Calculated properties

With HSEsol, we obtain for TlInF3 (space group C2/m, monoclinic) a calculated bandgap energy of 2.98 eV. With HSEsol, we obtain for a (110)-oriented surface of ordered RuGe0.5Si0.5 (space group Fm-3m, cubic) (4.2 Å film) a calculated bandgap energy of 0.00 eV. In experiments on bulk RuGe0.5Si0.5 (alloy, P213), the band gap is 0.2 eV (electrical transport). Calculations on a (100)-oriented surface of CaAg2Zn2 (space group I4/mmm, tetragonal) (4.2 Å film) with DFT (PBEsol) yield a calculated bandgap energy of 0.00 eV. With HSE06 hybrid DFT, we obtain for a (110)-oriented surface of Cd2SPo (space group I-42d, tetragonal) (4.4 Å film) a calculated bandgap energy of 2.64 eV. With HISS+SOC, we obtain for Ta2RuPt (space group I4/mmm) a calculated bandgap energy of 0.00 eV. With HSE06 hybrid DFT, we obtain for the (100) surface of TaIrZn2 (space group I-4m2) (6.3 Å film) a calculated bandgap energy of 0.00 eV. Calculations on a (11-20)-oriented surface of TiPt2Al4 (space group R-3m, rhombohedral) (10.7 Å film) with HSE06 hybrid DFT yield a calculated bandgap energy of 0.00 eV. With rSCAN, we obtain for CPb3 (space group Pmmn, orthorhombic) a calculated bandgap energy of 0.00 eV. Calculations on SiTe2 (space group P41212) with HSE06 hybrid DFT yield a calculated bandgap energy of 1.43 eV. With HSE06 hybrid DFT, we obtain for a (001)-oriented surface of TiTaSn (space group I4/mmm, tetragonal) (7.3 Å film) a calculated bandgap energy of 0.00 eV. With DFT (PBEsol), we obtain for a (010)-oriented surface of Pd3Ni2 (space group C2/c, monoclinic) (13.1 Å film) a calculated bandgap energy of 0.00 eV. With HSE06 hybrid DFT, we obtain for ordered GeSe0.25Te0.75 (space group P2/c, monoclinic) a calculated bandgap energy of 0.68 eV. Calculations on an ultrathin sheet of AgPbI3 (space group Cmc2_1, orthorhombic) (1 layer) with DFT-LDA yield a calculated bandgap energy of 2.32 eV. Calculations on a (110)-oriented surface of Mg4HfAg5 (space group P4/mmm, tetragonal) (9.0 Å film) with HSE06 hybrid DFT yield a calculated bandgap energy of 0.00 eV. With N12-SX, we obtain for the (100) surface of CsAgCdTe2 (space group I-4m2) (9.1 Å film) a calculated bandgap energy of 1.90 eV. Calculations on a (100)-oriented surface of Au2SnBi (space group Pmmn, orthorhombic) (8.8 Å film) with HISS yield a calculated bandgap energy of 0.00 eV.